* chalcopyrite MgSiN2 in I-42d, (110) surface, 4.9 Å film: GLLB-SC computed band gap 4.69 eV [lab value: bulk MgSiN2 (Pna21): band gap = 5.6 eV (X-ray emission and absorption)]
* V (vanadium) in Im3̄m: revPBE computed band gap 0.00 eV [lab value: band gap = 0 eV (a metal, no gap)]
* 2H-SiC in P63mc, (10-10) surface, 13.4 Å film, hydrogen-capped: PBE+rVV10L computed band gap 2.58 eV [lab value: bulk SiC (2H, P63mc): band gap = 3.2 eV]
* Na3In2CoO6 in C2/m, (010) surface, 4.7 Å film: HSE06 computed band gap 2.53 eV
* InScN₂ in R3̄m: PBEsol computed band gap 1.83 eV
* (112̄0) AlInPAs surface in R3m, 4.1 Å slab: HSE06@PBE computed band gap 2.64 eV
* Ag₃CuO₂ in R3̄m: r²SCAN computed band gap 0.33 eV
* wurtzite magnesium telluride: r²SCAN+rVV10 computed band gap 3.10 eV [lab value: band gap = 3.49 eV (β, wurtzite, direct)]
* Ga₂InPSb₂ in Cm: HSE06@PBE computed band gap 0.76 eV
* (112̄0) SnSiGe₂ surface in R3m, 8.2 Å slab, dangling bonds saturated with H: PBE+D3(BJ) computed band gap 1.04 eV
* (0001) hexagonal lanthanum oxide surface, 6.0 Å slab: HSE06@PBE computed band gap 5.43 eV [lab value: bulk La2O3 (P-3m1): band gap = 6.0 eV (approximate)]
* PtSnSSe₃ in C2/m: HSE06@PBE computed band gap 0.76 eV
* GaAlLa₁₂As₂ in I4/mmm: r²SCAN computed band gap 0.00 eV
* (100) HfZrO₄ surface in I4̄m2, 8.0 Å slab: HSE06 computed band gap 5.53 eV
* r-boron nitride, 2D form, 3-layer slab: HSE06 computed band gap 5.60 eV [lab value: BN (R3m): optical gap = 6.15 eV (film, 1 layer, 4 K, deep-UV reflectance contrast)]
* LaNbO4 in I41/a, (001) surface, 8.8 Å film: rev-vdW-DF2 computed band gap 3.87 eV [lab value: LaNbO4 (C2/c): optical gap = 4.35 eV (from a fit that allows for excitons, at an unstated temperature, by diffuse reflectance, on a powder)]
* (101̄1) epsilon-indium sulfide surface, 11.0 Å slab: HSE06@PBE computed band gap 1.84 eV [lab value: bulk In2S3 (β, I41/amd): band gap = 2.0 eV (direct)]
* (100) TaNO surface in C2/m, 18.7 Å slab: LDA computed band gap 2.08 eV [lab value: bulk TaNO (C2/m): optical gap = 2.15 eV (roughly, at an unstated temperature)]
* (010) Hf₄CN surface in Cmmm, 15.2 Å slab: r²SCAN+rVV10 computed band gap 0.00 eV
* CaAgP in P-62m: HSE06 computed band gap 0.24 eV
* NaAuO₂ (sodium aurate) in C2/m, (100) facet, 11.9 Å slab: PBE0@PBE computed band gap 3.36 eV
* AlIn₂ScN₄ in P2/m: PBE computed band gap 0.80 eV
* TiO2 in Pnma: PBEsol computed band gap 3.11 eV [lab value: TiO2 (phase not stated): band gap = 3.2 eV]
* (112̄0) Ge₂SiC surface in R3m, 7.1 Å slab: PBEsol computed band gap 0.00 eV